crystal  space group  system  method  result  measured
orthorhombic InAlAsSb  Pmm2  Cd(In), on 1 of 8 sublattice sites  PBE  a-axis lattice constant 4.265 angstrom; lattice parameter b 4.406 angstrom; c lattice constant 6.290 angstrom; mean distance between the dopant and its 4 nearest neighbours 2.747 angstrom; relative variation of the volume per atom -0.349 %  -
SrCaC2As4  Pmmm  Na substituting for Sr, 1 in 4  LDA  a-axis lattice constant 5.234 angstrom; lattice parameter b 5.306 angstrom; c lattice constant 6.939 angstrom; mean distance between the dopant and its 2 nearest neighbours 2.566 angstrom; relative variation of the volume per atom -2.042 %  -
alpha-Ta2C  P-3m1  -  PBEsol  a-axis lattice constant 3.097 angstrom; c lattice constant 4.927 angstrom  a = 3.1, c = 4.93 Å (hexagonal)
trigonal InGa3B2P6  P3m1  Si(Ga) (site 2 of 3), on 1 of 9 sublattice sites  PBEsol  a-axis lattice constant 3.647 angstrom; c lattice constant 18.55 angstrom; mean distance between the dopant and its 4 nearest neighbours 2.235 angstrom; relative variation of the volume per atom -0.397 %  -
orthorhombic Ta2Nb2CN2  F222  -  PBEsol  a-axis lattice constant 6.191 angstrom; lattice parameter b 6.204 angstrom; c lattice constant 8.624 angstrom; volumetric mass density 11.79 g/cm^3; mean nearest-neighbor separation 2.166 angstrom; mean bond length at the C site for 6-fold coordination 2.177 angstrom  -
trigonal WMo3Se2Te6  P3m1  vanadium replacing molybdenum (site 1 of 3), on 1 of 9 sublattice sites  rVV10  a-axis lattice constant 3.547 angstrom; c lattice constant 27.66 angstrom; mean distance between the dopant and its 6 nearest neighbours 2.631 angstrom; relative variation of the volume per atom -0.377 %  -
trigonal TaNbSeSTe2  P3m1  N(S) (next to 3 Nb), on 1 of 6 sublattice sites  r2SCAN+D3(BJ)  a-axis lattice constant 3.528 angstrom; c lattice constant 26.57 angstrom; mean distance between the dopant and its 3 nearest neighbours 2.030 angstrom; relative variation of the volume per atom -0.714 %  -
anatase TiO2  I41/amd  -  PBEsol  a-axis lattice constant 3.773 angstrom; c lattice constant 9.552 angstrom; volumetric mass density 3.902 g/cm^3; mean nearest-neighbor separation 1.929 angstrom; shortest interatomic distance d_min 1.929 angstrom  a = 3.793, c = 9.512 Å (anatase), density = 3.84 g/cm³ (anatase, specific gravity)
BC8 silicon  -  -  r²SCAN  a-axis lattice constant 6.643 angstrom; volumetric mass density 2.545 g/cm^3; mean nearest-neighbor separation 2.317 angstrom; mean bond length at the Si site for 4-fold coordination 2.374 angstrom  a = 6.64 Å (dense form, cubic), density = 2.559 g/cm³ (Si-III (gamma), cubic, metastable, after pressure release)
rock-salt SnTe  Fm-3m  -  r²SCAN  a-axis lattice constant 6.370 angstrom; volumetric mass density 6.329 g/cm^3; mean nearest-neighbor separation 3.185 angstrom; mean bond length at the Te site for 6-fold coordination 3.185 angstrom  a = 6.313 Å (fcc, 298 K), density = 6.48 g/cm³
KBe2BO3F2  R32  -  PBEsol  a-axis lattice constant 4.431 angstrom; c lattice constant 18.82 angstrom  a = 4.429 Å (R32 layered structure, 300 K, synchrotron powder XRD)
InGaAl2P4  P-42m  -  PBE  a-axis lattice constant 5.622 angstrom; c lattice constant 5.599 angstrom  -